Calculated properties

According to DFT (LDA), KNaH₂ (P4/mmm, #123) ([110]–[001] shear strain: +1.5%) has an E_strained − E_unstrained of 0.174 meV per atom and a shear stress of 0.217 GPa.

At the DFT-PBE level, CoZnAsBr (R3m, #160) shows a N(E) within ~0.2 eV of E_F of 0.353 states/eV per atom and an average v_F of 3.505 10⁵ m/s.

At the DFT-PBEsol level, SrFeCO2 (P4/mmm) (-2.4% biaxial strain in the (100) plane) shows a N(E) within ~0.2 eV of E_F of 0.388 states/eV per atom, a spin polarization ratio near the Fermi energy of -11.85 %, a largest atomic spin magnetic moment of 1.811 Bohr magnetons and a half-trace of the in-plane stress tensor (compression negative) of -8.317 GPa.

In experiments on MgSiP2 (I-42d), the electronic permittivity is 7.622 (single crystal, along c, ellipsometry). At the DFT-PBE level, chalcopyrite MgSiP₂ shows a lowest optical-branch frequency at the BZ center (negative for an imaginary mode) of 122.3 cm⁻¹, a one-third of the trace of the high-frequency dielectric tensor of 8.590 and a polarization-averaged long-wavelength refractive index of 2.931.

At the HSE06@PBE level, GaAlN₂ (P3m1, #156) (+1.6% biaxial strain parallel to (0001), zero out-of-plane strain) shows a calculated minimum vertical band gap of 3.735 eV.

According to Tersoff (force field), Ge5Si (Imm2) (-3% uniaxial strain along [100]) has a lowest optical-branch frequency at the BZ center (negative for an imaginary mode) of 135.7 cm⁻¹.

According to PBE+SOC, MnNiSe₂ (R3̄m, #166) (remark: doubtful) has a N(E) within ~0.2 eV of E_F of 0.302 states/eV per atom, an average v_F of 4.326 10⁵ m/s and a largest atomic spin magnetic moment of 3.859 Bohr magnetons.

According to HSE06@PBE, BaPbZr₂O₆ (Pmm2, #25) (+3% (010) biaxial strain) has a calculated minimum vertical band gap of 4.953 eV.

According to PBE+D3(BJ), Cu₂Ga₂SSe₃ (P3m1, #156) has a volumetric mass density of 5.349 g cm⁻³, an average nearest-neighbor distance ⟨d_NN⟩ of 2.394 angstrom, an a-axis lattice constant of 3.948 angstrom, a lattice parameter c of 12.31 angstrom and an avg. NN distance at the Cu site (4 neighbors) of 2.313 angstrom.

According to r²SCAN+D4, CsNSe (Amm2, #38) has a N(E) within ~0.2 eV of E_F of 0.858 states/eV per atom and an average v_F of 3.263 10⁵ m/s.

According to DFT (r2SCAN), tetragonal perovskite BaTiO₃ (ε = +2% along [100], all other strain components zero) has a lowest optical-branch frequency at the BZ center (negative for an imaginary mode) of -227.3 cm⁻¹.

According to MACE-MPA-0 (machine-learned potential), PbSrTa₂O₆ (P4/mmm, #123) has a volume per atom of 13.5 Å3/atom.

Experiment gives NbAs2 (C2/m) a density of 7.41 g/cm³ (monoclinic) and a = 9.402, b = 3.395, c = 7.821 Å (powder X-ray diffraction, on the paper's own axes). According to DFT-PBE, NbAs₂ (C2/m, #12) (C2 before optimization) has a volumetric mass density of 7.312 g cm⁻³, an average nearest-neighbor distance ⟨d_NN⟩ of 2.628 angstrom, an a-axis lattice constant of 9.438 angstrom, a cell parameter along the b axis of 3.411 angstrom, a lattice parameter c of 7.865 angstrom and an angle β between the conventional lattice vectors a and c of 119.4 deg.

According to PET-OMAD-S (machine-learned potential), NbSi3C2Ge2 (Cm) has an incompressibility of 135 GPa.

According to DFT-PBEsol, NaNbO₂S (P4/mmm, #123) has a volume per atom of 15.2 Å3/atom.

At the PBEsol+D3 level, In₃P₂As (Cm, #8) (Cm site ordering, fraction of unlike pairs = 39%) shows a formation enthalpy of -0.20 eV per atom.

At the PW91 level, simple cubic Bi (Pm3̄m, #221) shows a N(E) within ~0.2 eV of E_F of 0.554 states/eV per atom and an average v_F of 16.67 10⁵ m/s.

According to DFT (r2SCAN), a sheet of Sn2NBr (+1.6% uniaxial strain in its plane, at right angles to a shortest lattice vector) (remark: doubtful) has an electron effective mass of 0.33 m_0.

At the DFT-PBEsol level, SnWS₃Se (Ima2, #46) shows a N(E) within ~0.4 eV of E_F of 0.386 states/eV per atom.

According to DFT-PBEsol, Pd₃Bi₂Se₂ (R3̄m, #166) has a volume per atom of 20.9 Å3/atom.

At the PBE+D3(BJ) level, ReTiS2Se2 (P3m1) (at 1.5 GPa) shows an a-axis lattice constant of 3.301 angstrom, a lattice parameter c of 11.68 angstrom, a volumetric mass density of 6.873 g cm⁻³, an average nearest-neighbor distance ⟨d_NN⟩ of 2.436 angstrom and an avg. NN distance at the Ti site (6 neighbors) of 2.468 angstrom.

At the r²SCAN+D3(BJ) level, WMoS2Se2 (P3m1) shows a volume per atom of 19.1 Å3/atom.

At the RPBE level, a freestanding sheet of CdF₂ (ε = +3.2% along the shortest lattice translation, zero transverse strain) shows an E_strained − E_unstrained of 5.093 meV per atom and a uniaxial stress (tension positive) of 1.314 N/m.

In the lab, PbTe (Fm-3m) shows a smallest direct gap of 0.32 eV (rocksalt, 300 K). At the PBE0 level, rock-salt PbTe shows a calculated minimum vertical band gap of 1.716 eV.

According to revPBE, Li3Cd (Fm-3m) has a volume per atom of 18.4 Å3/atom.

At the DFT-PBE level, In₄Sb₃Bi (Pmm2, #25) shows a volume per atom of 37.8 Å3/atom.

According to DFT-PBEsol, LiNaO (P4/nmm) (remark: doubtful) has a directionally averaged hole effective mass (harmonic mean) of 1.420 m_0.

According to DFT (r2SCAN), B2 NiGa has a N(E) within ~0.2 eV of E_F of 0.408 states/eV per atom and an average v_F of 7.323 10⁵ m/s.

At the DFT-PBE level, NbWCo6 (P-6m2) (-1.2% biaxial strain in the (0001) plane) shows a N(E) within ~0.2 eV of E_F of 0.941 states/eV per atom.

According to DFT-PBEsol, BaSrHfTiO₆ (Pmm2, #25) has a calculated minimum vertical band gap of 2.653 eV.

According to DFT-PBEsol, In3GaS4 (Cmmm) has a formation enthalpy of -0.46 eV per atom.

In experiments on CuTaS3 (Pnma), a = 9.49, b = 3.53, c = 11.82 Å (diffraction, on the paper's own axes). At the DFT-PBEsol level, CuTaS₃ (Pnma, #62) shows an a-axis lattice constant of 9.380 angstrom, a cell parameter along the b axis of 3.469 angstrom, a lattice parameter c of 11.68 angstrom, a volumetric mass density of 5.953 g cm⁻³, an average nearest-neighbor distance ⟨d_NN⟩ of 2.265 angstrom and a shortest center-to-vertex distance in the S coordination polyhedron of 2.252 angstrom.